compound, space group, theory, electron-phonon coupling constant λ (r2SCAN), measured
tetragonal Pb₄Pt, "P4/nbm, tetragonal", linear response in r²SCAN, 0.93, -
cubic La₃OPb, "Pm3̄m, cubic", linear response in r²SCAN, 0.78, -
hexagonal RhRuTc₆, "P6̄m2, hexagonal", linear response in r²SCAN, 0.76, -
Ca3AgAl5, P-3m1, linear response in r²SCAN, 0.36, -
Zr6OsPb2, P-62m, linear response in r²SCAN, 1.17, -
YbAuBi, P63mc, linear response in r²SCAN, 0.27, -
cubic La₆ThY, "Fm3̄m, cubic", linear response in r²SCAN, 2.39, -
tetragonal AlLi₃, "I4/mmm, tetragonal", linear response in r²SCAN, 0.53, -
C15 LaRh₂, "Fd3̄m, cubic", linear response in r²SCAN, 0.31, -
cubic C₄MgTa₃, "Pm3̄m, cubic", linear response in r²SCAN, 0.68, -
Ti2CN, R-3m, linear response in r²SCAN, 0.46, -
rhombohedral B₂KNb₂O₂, "R3̄m, rhombohedral", linear response in r²SCAN, 0.34, -
trigonal PdTe₃Tl₂, "P3̄m1, trigonal", linear response in r²SCAN, 0.78, -
trigonal In₃Ni₂, "P3̄m1, trigonal", linear response in r²SCAN, 0.16, -
A15 Nb₃Sn, -, linear response in r²SCAN, 2.94, electron–phonon coupling constant 1.6 (inversion of superconducting tunnelling spectra)
hexagonal NiSb₃Zr₅, "P6₃/mcm, hexagonal", linear response in r²SCAN, 0.47, -
tetragonal Ag₂Si₂Sr, "I4/mmm, tetragonal", linear response in r²SCAN, 0.26, -
cubic InPd₂Y, "Fm3̄m, cubic", linear response in r²SCAN, 0.61, -
tetragonal BaPtSi₃, "I4mm, tetragonal", linear response in r²SCAN, 0.54, "electron–phonon coupling constant 0.5 (BaNiSn3 type, by McMillan's formula, assuming mu* = 0.13)"
orthorhombic Ba₃SiSn₃Sr, "Amm2, orthorhombic", linear response in r²SCAN, 0.20, -
BaSn3, P63/mmc, linear response in r²SCAN, 0.77, -
cubic LiSn, "I2₁3, cubic", linear response in r²SCAN, 0.65, -
orthorhombic KPtTl, "Pnma, orthorhombic", linear response in r²SCAN, 0.28, -
HfAs, P63/mmc, linear response in r²SCAN, 0.40, -